Computed values

Task: estimate the DFT-PBEsol result for a Co-for-Fe substitution in RuFeP2 (Pmc21) (1 out of 8).
Answer: DOS within ~0.4 eV of E_F 0.497 states/eV per atom, M_tot per cell 0.000 μB, maximum atom-resolved spin moment 0.000 μB and spin polarization ratio near the Fermi energy -1.62 %

Q: What does PET-OMat-S (machine-learned potential) give for Co6Pd (I4/mmm)?
A: The bulk modulus B is 155 GPa.

Q: What does DFT-r2SCAN give for the (11-20) surface of CoCu3Al6 (P3m1) (6.1 Å film)?
A: The DOS within ~0.2 eV of E_F is 0.382 states/eV per atom.

Task: estimate the DFT-r2SCAN result for the Mg4Ag5Bi (1 1 0) surface (P4/mmm) (7.1 Å slab).
Answer: nearest-neighbor distance averaged over all atoms 2.833 Å, distance between the top and bottom atomic planes of the slab 5.156 Å and shortest nearest-neighbor distance 2.763 Å

Task: estimate the PBEsol+DMFT result for K2PdS2 (Cmc21).
Answer: largest screened d-shell local moment in the paramagnetic phase 0.000 μB and maximum equal-time d-shell moment 0.789 μB

Task: estimate the DFT-HSE06 result for the (110) surface of Ta8Ir (I4/mmm) (6.8 Å film) (remark: doubtful: it includes the strain energy of another functional's geometry).
Answer: surface formation energy 2.98 J/m²

Q: What does DFT-HSE06 give for a neutral Al vacancy in Sr3NiAl3Ge2 (P31m) (27-site supercell)?
A: The DOS within ~0.4 eV of E_F is 0.353 states/eV per atom.

In the lab, undoped InTe (tetragonal TlSe-type, I4/mcm) shows a band gap of 0.4 eV (77 K, scanning tunnelling spectroscopy).
Task: estimate the DFT-HSE06 result for a Bi-for-In substitution (4-fold site) in tetragonal indium(II) telluride (I4/mcm) (1 out of 16) (remark: doubtful).
Answer: computed largest energy gap near the Fermi level 0.211 eV and computed E_LUMO − E_HOMO 0.211 eV

Q: What does HSE03 give for the (010) surface of Ga2Al3As5 (Cm) (4.0 Å film)?
A: The ionization energy is 5.86 eV.

Q: What does DFT-HSE06 give for a sheet of In6Ga2TeSe7 (remark: doubtful)?
A: The CBM depth below vacuum is 3.99 eV.

Task: estimate the DFT-r2SCAN result for Sn substituting for Zn in Sc4Ru2ZnGa (R-3m) (1 in 4).
Answer: DOS within ~0.4 eV of E_F 0.499 states/eV per atom

Task: estimate the DFT-PBEsol result for a Be-for-Pd substitution (site 2 of 2) in TiAl3-type Pd3In (1 out of 24).
Answer: substitutional energy 0.48 eV

Task: estimate the DFT (LDA) result for Se substituting for O (5-fold site) in Ti4O5 (I4/m) (1 in 20).
Answer: DOS within ~0.4 eV of E_F 0.481 states/eV per atom

Task: estimate the HISS result for HfCoP (Pnma).
Answer: computed E_LUMO − E_HOMO 0.000 eV

Task: estimate the SevenNet-l3i5 (machine-learned potential) result for Fe substituting for Ru in WMoRu3Co3 (P-6m2) (1 in 9).
Answer: substitutional energy 0.20 eV

In experiments on Ni3Se4 (C2/m), a = 12.15 Å (powder, diffraction, on the paper's own axes) and the density is 6.96 g/cm³ (wilkmanite, X-ray density).
Q: What does DFT-r2SCAN give for wilkmanite (trinickel tetraselenide)?
A: The lattice parameter along the a axis is 12.05 Å, the unit-cell parameter b is 3.625 Å, the c lattice constant is 6.145 Å, the ρ_calc is 7.033 g/cm^3, the nearest-neighbor distance averaged over all atoms is 2.411 Å and the angle between the a and c axes of the conventional cell is 120.1 °.